Computed values

Calculations on MnFe6 (C2/m) with DFT-PBEsol yield a density of states within about 0.2 eV of the Fermi energy of 1.003 states/eV per atom, a spin polarization ratio near the Fermi energy of 49.13 % and a largest on-site spin moment of 2.296 μB.
With DFT-r2SCAN, we obtain for actinium dihydride (AcH2) (Fm-3m, cubic) a density of states within about 0.2 eV of the Fermi energy of 0.288 states/eV per atom and a mean carrier speed at the Fermi energy of 5.969 10⁵ m/s.
With DFT-PBEsol, we obtain for Ge5C(11-20) (P3m1, trigonal) (5.7 Å thick film) a density of states within about 0.2 eV of the Fermi energy of 0.356 states/eV per atom.
With DFT-PBE, we obtain for the (110) facet of palladium monosilicide (PdSi) (P4/nmm, tetragonal) (9.6 Å thick film) (remark: doubtful) a density of states within about 0.2 eV of the Fermi energy of 0.235 states/eV per atom.
With DFT-PBEsol, we obtain for NiPtCo(100) (P4/nmm, tetragonal) (5.3 Å thick film) a density of states within about 0.2 eV of the Fermi energy of 1.447 states/eV per atom, a spin polarization ratio near the Fermi energy of -66.47 % and a largest on-site spin moment of 1.867 μB.
With r2SCAN+rVV10, we obtain for FeMnPBr (Pmm2, orthorhombic) a density of states within about 0.2 eV of the Fermi energy of 0.723 states/eV per atom, a mean carrier speed at the Fermi energy of 2.335 10⁵ m/s, a spin polarization ratio near the Fermi energy of -21.52 % and a largest on-site spin moment of 3.156 μB.
Calculations on the (001) surface of MnP-type PdGe (Pnma) (12.4 Å film) with DFT-PBEsol (remark: doubtful) yield a density of states within about 0.2 eV of the Fermi energy of 0.405 states/eV per atom.
Calculations on Pd7Se2(010) (P2_1/c, monoclinic) (5.3 Å thick film) with DFT (LDA) yield a density of states within about 0.2 eV of the Fermi energy of 0.886 states/eV per atom.
Calculations on Al2CuNi(110) (P4/mmm, tetragonal) (8.2 Å thick film) with DFT-PBEsol yield a density of states within about 0.2 eV of the Fermi energy of 0.367 states/eV per atom.
With DFT-PBE, we obtain for Si2CGe (Cm, monoclinic) a density of states within about 0.2 eV of the Fermi energy of 0.131 states/eV per atom.
Calculations on the (110) surface of OsRuB4 (Pmm2) (9.7 Å film) with DFT-PBE yield a density of states within about 0.2 eV of the Fermi energy of 0.312 states/eV per atom.
Calculations on CuMnAl2(110) (P4/mmm, tetragonal) (6.0 Å thick film) with DFT-PBE yield a density of states within about 0.2 eV of the Fermi energy of 0.506 states/eV per atom, a spin polarization ratio near the Fermi energy of -46.03 % and a largest on-site spin moment of 3.066 μB.
With DFT-r2SCAN, we obtain for the (010) surface of VGeSn (Fdd2) (4.5 Å film) a density of states within about 0.2 eV of the Fermi energy of 0.655 states/eV per atom, a spin polarization ratio near the Fermi energy of 39.41 % and a largest on-site spin moment of 0.451 μB.
With rev-vdW-DF2, we obtain for Sn4Pt (Ccce, orthorhombic) (remark: doubtful) a density of states within about 0.2 eV of the Fermi energy of 0.314 states/eV per atom.
Calculations on β-tin Si (I41/amd) with PW91 yield a density of states within about 0.2 eV of the Fermi energy of 0.352 states/eV per atom and a mean carrier speed at the Fermi energy of 12.57 10⁵ m/s.
With vdW-DF, we obtain for the (100) surface of La2Ni2In (P4/mbm) (7.5 Å film) a density of states within about 0.2 eV of the Fermi energy of 0.754 states/eV per atom.
With DFT-PBEsol, we obtain for a (001) film of WSi2 (about 8 Å thick, with As for the outermost Si) a density of states within about 0.2 eV of the Fermi energy of 0.725 states/eV per atom.
With DFT-r2SCAN, we obtain for ZrHfSi2 (Pmc2_1, orthorhombic) a density of states within about 0.2 eV of the Fermi energy of 0.217 states/eV per atom.
Calculations on rutile ruthenium(IV) oxide(100) (11.2 Å thick film) with DFT-PBEsol yield a density of states within about 0.2 eV of the Fermi energy of 0.588 states/eV per atom.
Calculations on B2 MnPd (Pm-3m) with DFT (LDA) (remark: not the ground state) yield a density of states within about 0.2 eV of the Fermi energy of 0.666 states/eV per atom, a spin polarization ratio near the Fermi energy of -60.59 % and a largest on-site spin moment of 3.737 μB. In experiments on MnPd (CuAuI type, P4/mmm), the ordered moment is 4.4 μB (for Mn, 298 K, neutron diffraction).
With PW91, we obtain for NaCl-type indium monotelluride a density of states within about 0.2 eV of the Fermi energy of 0.501 states/eV per atom and a mean carrier speed at the Fermi energy of 9.288 10⁵ m/s.
With DFT (LDA), we obtain for Ni2Fe3(100) (C2/m, monoclinic) (11.3 Å thick film) (remark: doubtful: the cells may differ in a second way, such as a distortion that only some of them made, so their differences needn't come from the stated change) a density of states within about 0.2 eV of the Fermi energy of 0.927 states/eV per atom, a spin polarization ratio near the Fermi energy of -57.96 % and a largest on-site spin moment of 2.725 μB.
With DFT-r2SCAN, we obtain for InNi2Sb(100) (Pmn2_1, orthorhombic) (7.7 Å thick film) a density of states within about 0.2 eV of the Fermi energy of 0.481 states/eV per atom.
With PW91, we obtain for delta-Ni2Al3 a density of states within about 0.2 eV of the Fermi energy of 0.263 states/eV per atom.
With revPBE, we obtain for AuSn2 (Fm-3m) a density of states within about 0.2 eV of the Fermi energy of 0.502 states/eV per atom and a mean carrier speed at the Fermi energy of 10.05 10⁵ m/s.
With DFT-PBE, we obtain for Hf3C2N(100) (C2/m, monoclinic) (13.7 Å thick film) a density of states within about 0.2 eV of the Fermi energy of 0.225 states/eV per atom.
With DFT-PBEsol, we obtain for a (110) film of W (about 11 Å thick) a density of states within about 0.2 eV of the Fermi energy of 0.694 states/eV per atom.
Calculations on ZrTiCrN3 (Imm2, orthorhombic) with DFT-PBE yield a density of states within about 0.2 eV of the Fermi energy of 0.356 states/eV per atom, a spin polarization ratio near the Fermi energy of -17.21 % and a largest on-site spin moment of 2.117 μB.
With DFT-PBE, we obtain for FeB-type hafnium monosilicide(100) (13.7 Å thick film) a density of states within about 0.2 eV of the Fermi energy of 0.471 states/eV per atom.
With DFT-PBEsol, we obtain for the (111) surface of Ca3Sr (Pm-3m) (6.4 Å film) a density of states within about 0.2 eV of the Fermi energy of 1.583 states/eV per atom.
With DFT (LDA), we obtain for manganese(II) sulfide (MnS) (Fm-3m, cubic) (remark: not the ground state) a density of states within about 0.2 eV of the Fermi energy of 0.753 states/eV per atom, a mean carrier speed at the Fermi energy of 5.621 10⁵ m/s, a spin polarization ratio near the Fermi energy of -29.15 % and a largest on-site spin moment of 3.428 μB. In the lab, MnS (Fm-3m) shows an ordered moment of 4.54 μB (for Mn, at 4.2 K, by neutron diffraction).
With WC, we obtain for WVGe2Si2 (Cmmm, orthorhombic) a density of states within about 0.2 eV of the Fermi energy of 0.351 states/eV per atom.